Computed values

formula, symmetry, system, method, remark, result, observed
tetragonal ScPd7Ga2, I4/mmm, -, PET-OMAD-S (machine-learned potential), without LO-TO splitting, highest zone-center phonon frequency 244 cm⁻¹, -
rhombohedral ordered Ba0.25Ca0.75Rh2In, R-3m, -, PBEsol, -, density of states within about 0.4 eV of the Fermi level 0.789 states/eV per atom; energy of mixing from BaRh2In and CaRh2In in the R-3m structure 9.191 meV/atom, -
NiCr2TiO6, R3, "Bi substituting for Ti, 1 in 4", TM, doubtful: it includes the strain energy of another functional's geometry, substitution energy 6.62 eV, -
monoclinic ordered GaTe0.25S0.75, Cm, -, TASK, -, mean electron effective mass 0.41 electron masses, -
orthorhombic Ti2RuPt5, Pbam, "point defect V_Pt (q = 0) (site 3 of 3), 32-atom simulation cell", HSE12s, -, density of states within about 0.4 eV of the Fermi level 0.407 states/eV per atom, -
rhombohedral ordered In0.5Al0.5P0.125As0.875, R3m, "point defect V_Al (q = 0) (site 3 of 4), 48-atom simulation cell", HSE06, doubtful, net spin moment of the cell 1 μB, -
SnBr2, P63/m, "(0001) surface, 8.8 Å film", LDA, doubtful: it includes the strain energy of another functional's geometry, surface energy 0.24 J/m², -
tetragonal LuAgTe2, P-421m, "(100)-oriented surface, 13.7 Å thick film", SCAN+rVV10, doubtful: it includes the strain energy of another functional's geometry, surface energy 0.58 J/m², -
monoclinic HgZn2Se3, Cc, "(010)-oriented surface, 6.2 Å thick film", HSE06, -, mean distance to the nearest neighbour 2.439 Å; distance between the film's outermost nuclei 4.317 Å; shortest distance between two atoms 2.393 Å, -
orthorhombic Ti3Ir2NiInAl2, Amm2, -, r2SCAN+rVV10, -, density of states within about 0.4 eV of the Fermi level 0.352 states/eV per atom, -
monoclinic CsHgFCl2, P21/m, "(010)-oriented surface, 6.7 Å thick film", SevenNet-l3i5 (machine-learned potential), "doubtful: the cells may differ in a second way, such as a distortion that only some of them made, so their differences needn't come from the stated change", surface energy 0.07 J/m², -
tetragonal ordered CdSn0.5Si0.5As2, I-4, -, PET-OMat-S (machine-learned potential), without LO-TO splitting, highest zone-center phonon frequency 352 cm⁻¹, -
monoclinic Au3In2Sb, C2/m, "point defect V_Sb (q = 0), 36-atom supercell, referenced to the pure elements", PET-OMAD-S (machine-learned potential), -, formation energy 1.09 eV, -
ScInS2, -, "(11-20)-oriented film, ca. 7 Å thick, in the ordered crystal's own setting, outermost S sites occupied by Se", PBEsol, -, mean distance to the nearest neighbour 2.589 Å; height between the outermost atoms 6.056 Å; distance from a replaced site to the nearest atom of the rest of the film 2.577 Å, -
tetragonal HfTi2Al4, I4/mmm, -, HISS+SOC, -, density of states within about 0.4 eV of the Fermi level 0.448 states/eV per atom, -
Sc6Ru5Co, Immm, "(001) surface, 13.4 Å film", HISS, -, work function 4.16 eV, -
SrCaNi4F12, C2/m, -, TM, -, volume 13.2 Å³ per atom, -
beta-PbO2, P42/mnm, "Mg substituting for Pb, 1 in 8", HSE06, doubtful: it includes the strain energy of another functional's geometry, substitution energy 0.63 eV, -
Cs4Au2Cu2TeSe2S, P1, -, vdW-DF-cx, -, formation energy -0.75 eV per atom, -
triclinic CuZn3InS5, P1, "point defect Ga_In (site 1 of 2), on 1 of 4 sublattice sites", HSE06, -, substitution energy -0.30 eV, -
cubic Ba2LuWO6, Fm-3m, "(110)-oriented surface, 11.7 Å thick film", HSE06, doubtful: it includes the strain energy of another functional's geometry, surface energy 1.13 J/m², -
monoclinic ordered Ba0.5Sr0.25Ca0.25Se, P2/m, "point defect As_Se (next to 3 Ba, 2 Ca and 1 Sr), on 1 of 24 sublattice sites", PET-OMat-S+D3(BJ) (machine-learned potential), -, substitution energy 2.58 eV, -
rhombohedral NaIn2BiI6, R3, "point defect V_In (q = 0) (site 1 of 2), 30-atom supercell, referenced to the pure elements", SevenNet-0 (machine-learned potential), -, formation energy 0.50 eV, -
orthorhombic MnFe6Ga6, Immm, "point defect V_Ga (q = 0) (10-fold site), 26-atom simulation cell", r2SCAN, -, mean outward shift of the defect site's first shell of neighbours -0.280 Å; largest shift of a host atom 2.750 Å, -
Ca4Ag16BiSb3, P-43m, -, PET-MAD-S 1.6 (machine-learned potential), -, volume 20.9 Å³ per atom, -
hexagonal Ta5CN4, P-6m2, "point defect B_N (site 2 of 2), on 1 of 16 sublattice sites", PBEsol, -, density of states within about 0.4 eV of the Fermi level 0.392 states/eV per atom, -
tetragonal TaPd, P4/nmm, "point defect W_Ta, on 1 of 16 sublattice sites", HSE06, -, density of states within about 0.4 eV of the Fermi level 0.444 states/eV per atom, -
hexagonal Sc4CuC2Sb, P-6m2, "point defect V_Sc (q = 0) (site 2 of 2), 32-atom supercell, referenced to the pure elements", LDA, doubtful: it includes the strain energy of another functional's geometry, formation energy 3.99 eV, -
westerveldite (iron monoarsenide), -, "(001)-oriented surface, 5.9 Å thick film", HSE06, not the ground state, calculated band gap 0.00 eV, "bulk FeAs (Pnma): band gap = 0 eV (metallic, no gap)"
cubic RuCu3Al8, Pm-3m, "point defect Li_Cu, on 1 of 6 sublattice sites", PET-MAD-S 1.6 (machine-learned potential), -, substitution energy 1.29 eV, -
orthorhombic AlSn4, Ccce, "(001)-oriented surface, 9.9 Å thick film", SevenNet-0 (machine-learned potential), -, surface energy 0.25 J/m², -
hexagonal ordered NaSe0.5S0.5, P63mc, -, mTASK, -, hole mass (harmonic mean over directions) 1.141 m_e, -